HSE06 predicts that gallium nitride (at the lattice parameters of AlN) has a calculated direct band gap of 3.878 eV. In the lab, unstrained GaN (2H, P63mc) shows a band gap of 3.4 eV.
RPBE predicts that rhombohedral AsGa₂Sb in R3m, No. 160 has an average DOS within approximately ±0.2 eV of the Fermi level of 0.025 states/eV per atom.
PBEsol predicts that aluminum arsenide (-1.5% uniaxial deformation along [111]) has a mean atomic volume of 22.7 Å^3/atom. When unstrained AlAs (F-43m) is measured, the volume is 22.67 Å³/atom (diffraction).
r2SCAN predicts that rhombohedral C₃N₄Ti₇ in R3m, No. 160 has an average DOS within approximately ±0.4 eV of the Fermi level of 0.310 states/eV per atom.
LAK predicts that β-SbO2 in C2/c has a calculated direct band gap of 2.955 eV. Experiment gives SbO2 (Pna21) a band gap of 3.26 eV (powder, UV-vis absorption at room temperature).
MACE-MPA-0 (machine-learned potential) gives tetragonal Cu₄KSe₃ in P4/mmm, No. 123 (-1.2% uniaxial deformation along [100]) a mean atomic volume of 20.2 Å^3/atom.
r2SCAN+rVV10 predicts that L12 InPt₃ has a bulk modulus B of 229 GPa.
SCAN predicts that hexagonal CuTi in P6̄m2, No. 187 (P = 7.5 GPa) has an average DOS within approximately ±0.2 eV of the Fermi level of 0.931 states/eV per atom and an avg. Fermi velocity vF of 3.308 10⁵ m/s.